At the GGA-PBEsol level, TaNb2V2Mo [#65] shows a bulk modulus K of 202 GPa.
According to GGA-PBEsol, Pb2HgSeS2 [#15] (remark: without LO-TO splitting) has a maximum zone-center phonon frequency (no LO-TO splitting) of 233 cm-1.
At the GGA-PBEsol level, TiAuAg2 [#139] (lattice parameters set to ScAuAg2 values) shows an intraband plasma energy for polarisation parallel to the c axis of 2.062 eV, an orientation-averaged ρλ product of 15.83 10⁻¹⁶ Ω m², an in-plane ρλ product of 12.66 10⁻¹⁶ Ω m² and a c-axis resistivity–mean free path product of 31.70 10⁻¹⁶ Ω m².
According to GGA-PBEsol, Ti2PtPd3 [Pmm2] has a ΔH_f of -0.72 eV/atom.
At the LDA level, SrAg5 [#191] (lattice parameters set to SrMg5 values) shows a density of states within about 0.2 eV of the Fermi energy of 0.399 states/eV per atom.
According to HSE06, CsRbLi4Cl6 [C2/m] has an atomic volume of 24.1 Å³ per atom.
According to HSE06, LiBiTi2O6 [P4mm] has a theoretical minimum direct energy gap of 4.538 eV.
At the MS1 level, dimagnesium silicate [#36] shows an atomic volume of 8.8 Å³ per atom. When Mg2SiO4 (Pnma) is measured, the volume is 10.36 Å³/atom (295 K, diffraction).